Computed values

* MgZnBe4N4 (space group R3m, No. 160): HSEsol calculated least direct gap 3.96 eV, density 3.90 g/cm³, energy above competing phases 44 meV/atom
* delafossite LaCuO2 (space group R-3m, No. 166): HSE06 calculated least direct gap 3.94 eV
* Nd3GaO6 (space group Cmc21): HSE06 (remark: 4f levels left out) calculated least direct gap 5.48 eV
* Fr4SnPo2Se (space group Cmc21, No. 36): HSE06 calculated least direct gap 2.29 eV
* K2Ra2V3F12 (space group P3m1, No. 156): r²SCAN+U calculated least direct gap 2.71 eV
* MgFeO3 (space group R3, No. 146): r2SCAN calculated least direct gap 0.91 eV
* TlBiO2 (space group I-4): HSE06 calculated least direct gap 2.84 eV
* Hg2PtF6 (space group R-3, No. 148): HSE06 calculated least direct gap 3.80 eV
* beta-Cu2HgI4 (space group I-42m): PBE calculated least direct gap 0.58 eV [experimental value: Cu2HgI4 (I-42m): band gap = 1.96 eV (film, optical measurement)]
* Cs2MnF5 (space group Cmc21, No. 36): r²SCAN+U+rVV10 calculated least direct gap 1.91 eV
* HfMoO4(TeO3) (space group P-1, No. 2): HSE06 calculated least direct gap 4.96 eV
* gallium niobate (GaNbO4) (space group Cm, No. 8): r²SCAN+U calculated least direct gap 2.53 eV
* Th2AsON (space group I-4m2, No. 119): HSE06 calculated least direct gap 1.31 eV, calculated band gap with spin-orbit coupling 1.09 eV, density 9.72 g/cm³, energy above competing phases 13 meV/atom
* CaBe2P2 (space group P-3m1, No. 164): HSE06 calculated least direct gap 2.19 eV
* tricobalt tellurate (Co3TeO6) (space group R3, No. 146): r²SCAN+U+rVV10 calculated least direct gap 1.91 eV
* CdV2O5Cl2 (space group P21/m, No. 11): HSE06 calculated least direct gap 1.85 eV
* La3Zn3Ge2SbO14 (space group P321): HSE06 calculated least direct gap 4.91 eV, calculated band gap with spin-orbit coupling 4.84 eV, density 5.80 g/cm³, energy above competing phases 5 meV/atom
* CsTlF3 (space group Fm-3m, No. 225): HSE06 calculated least direct gap 3.90 eV
* cadmium tellurate (CdTeO4) (space group P2/c, No. 13): HSE06 calculated least direct gap 2.72 eV
* In2TiBr6 (space group I4/m, No. 87): HSE06 calculated least direct gap 2.04 eV
* BiCdO2I (space group P4mm, No. 99): HSE06 calculated least direct gap 3.08 eV [experimental value: BiCdO2I (alloy, I4/mmm): band gap = 2.52 eV (nanostructure, optical absorption edge)]
* InAlO3 (space group P63/mmc, No. 194): HSE06 calculated least direct gap 4.39 eV
* KCuBr3 (space group P21/c, No. 14): r²SCAN+rVV10 calculated least direct gap 0.92 eV
* BaCu2In2Se5 (space group P2221): HSEsol calculated least direct gap 1.25 eV, density 5.88 g/cm³, energy above competing phases 43 meV/atom